DFT results

CdPbSSe (R3m)
functional: DFT (PBEsol)
effective mass of electrons: 0.21 m0

cubic cadmium telluride
functional: DFT (PBE)
effective mass of electrons: 0.06 m0
expt.: electron mass = 0.096 m_e (cubic)

antiferrodistortive STO, -1% biaxial strain in the (001) plane
functional: GLLB-SC
remark: doubtful
effective mass of electrons: 0.82 m0
expt.: unstrained SrTiO3 (I4/mcm): electron mass = 1.5 m_e (single crystal, quantum oscillations)

Ca₃SSe₂ (P3m1)
functional: GLLB-SC
effective mass of electrons: 0.58 m0

potassium lutetium sulfide (R3̄m), at 1 GPa
functional: DFT (PBE)
effective mass of electrons: 0.52 m0

ordered In₁.₅Al₀.₅O₃ (R32), R3 order with 38% unlike pairs
functional: DFT (PBEsol)
effective mass of electrons: 0.20 m0

GeO₂Pb (Cm)
functional: mBJ
effective mass of electrons: 0.54 m0

ScPb2NbO6 (Pmm2)
functional: DFT (PBEsol)
remark: doubtful
effective mass of electrons: 0.90 m0

AlLa₂LuO₆ (P6̄m2)
functional: DFT (PBE)
effective mass of electrons: 0.43 m0

Cd2SSe (Cm), +3% shear strain between [100] and [010]
functional: r2SCAN meta-GGA
effective mass of electrons: 0.12 m0

Ba₆O₁₀SiSn (I4̄2m)
functional: DFT (PBEsol)
effective mass of electrons: 0.54 m0

In3Ga2N5 (C2/m)
functional: DFT (PBE)
effective mass of electrons: 0.22 m0